Q: What does r2SCAN+SOC give for a (0001) slab of Rh3Ta in P63/mmc (8.8 Å thick layer)?
A: The work function is 4.9 eV.

Q: What does rVV10 give for Ir2PdY4 in R-3m?
A: The density of states within about 0.2 eV of the Fermi level is 0.510 states/eV per atom.

Task: estimate the HISS result for GaGeMn4 in Cmcm.
Answer: computed band gap 0.0 eV

Q: What does r2SCAN give for CuFeSb in R-3m?
A: The density of states within about 0.4 eV of the Fermi level is 0.597 states/eV per atom, the spin polarisation near the Fermi level is -35.97 % and the largest spin moment on one atom is 2.424 μB.
Experiment gives CuFeSb (P4/nmm) an ordered moment of 1.5 μB (for Fe, neutron powder diffraction).

Task: estimate the r2SCAN result for As(Al) in AlPt3 in P4/mbm (on 1 of 8 sublattice sites).
Answer: density of states within about 0.4 eV of the Fermi level 0.482 states/eV per atom

Q: What does r2SCAN give for neutral Pd(Ni) in NiPd2Sc in P4/mmm (32-atom supercell, elemental reference states) (remark: doubtful)?
A: The formation energy is -0.7 eV.

Task: estimate the rev-vdW-DF2 result for AlAs2B4In3Sb6 in Cm.
Answer: density of states within about 0.4 eV of the Fermi level 0.164 states/eV per atom and energy of mixing from In2B2Sb3As and Al2B2Sb3As in the P3m1 structure 8.652 meV/atom

Task: estimate the PET-OMat-S (machine-learned potential) result for Mn2PdPtTe8 in C2/m.
Answer: transverse speed of sound in a polycrystal 1.543 km/s and elastic Debye temperature 173.9 K

Q: What does HSE06 give for a (0001) slab of lutetium sesquioxide (Lu2O3) in R-3c (4.9 Å thick layer)?
A: The ionization energy is 4.2 eV.

Q: What does MS-B86bl give for a (010) slab of Cd2SeTe in Cm (11.1 Å thick layer)?
A: The electron affinity is 3.9 eV.

Task: estimate the PET-MAD-S 1.6 (machine-learned potential) result for In(Pt) in NbPt2 in Immm (on 1 of 18 sublattice sites).
Answer: substitution energy 0.9 eV

Task: estimate the r2SCAN result for BiFSrZn in P4/nmm.
Answer: volume 23 Å³/atom

Task: estimate the GLLB-SC result for N4SiSn2 in Imma.
Answer: hole mass (harmonic mean over directions) 1.061 m_e

Q: What does vdW-DF-cx give for AgScSe2 in P212121?
A: The computed band gap is 0.9 eV.

Task: estimate the PBEsol+U result for Bi(Zn) in zinc metagermanate ilmenite (on 1 of 8 sublattice sites).
Answer: computed widest gap near the Fermi level 2.013 eV and computed gap between filled and empty levels 0.000 eV

Task: estimate the r2SCAN+rVV10 result for Ge(Ga) (site 6 of 7) in AsGa7P6 in R3m (on 1 of 21 sublattice sites) (remark: doubtful).
Answer: net spin moment of the cell 0.250 μB and largest spin moment on one atom 0.039 μB

Q: What does BEEF-vdW give for a (001) slab of Br2Po2Th in C2/m (20.2 Å thick layer)?
A: The work function is 5.0 eV.

Q: What does BLYP give for the (11-20) surface of KRhF6 in R-3m (3.8 Å film) (remark: doubtful: it includes the strain energy of another functional's geometry)?
A: The surface energy is 0.1 J/m2.

Q: What does r2SCAN give for AlNi2O4 in I41/amd?
A: The lattice constant a is 5.722 Å and the lattice constant c is 8.089 Å.

Task: estimate the BEEF-vdW result for Re2Ta2W3 in Cm (remark: doubtful: it includes the strain energy of another functional's geometry).
Answer: energy of mixing from Ta2W5 and Ta2Re5 in the C2/m structure -47.09 meV/atom

Task: estimate the r2SCAN result for CrN6Ti5 in C2/m (remark: not the ground state; doubtful).
Answer: formation energy -1.7 eV/atom

Task: estimate the r2SCAN+rVV10 result for a two-dimensional (2D) nanosheet of AgBiP2Se6 in R-3 (2-layer).
Answer: computed smallest direct gap 1.883 eV
Experiment gives AgBiP2Se6 (R-3) a smallest direct gap of 1.67 eV (at 20 K, by thermoreflectance, on a thin flake).

Task: estimate the PBEsol result for Zn(Fe) in Fe2Se2Tl in I4/mmm (on 1 of 10 sublattice sites) (remark: doubtful: it relaxed to a cell whose proportions differ from the given one's by over 8%).
Answer: density of states within about 0.4 eV of the Fermi level 0.584 states/eV per atom, spin polarisation near the Fermi level 8.44 %, net spin moment of the cell 23.9 μB and largest spin moment on one atom 2.523 μB

Task: estimate the PBEsol result for the (110) surface of HfMoSi4 in P4/mmm (6.8 Å film).
Answer: density of states within about 0.2 eV of the Fermi level 0.656 states/eV per atom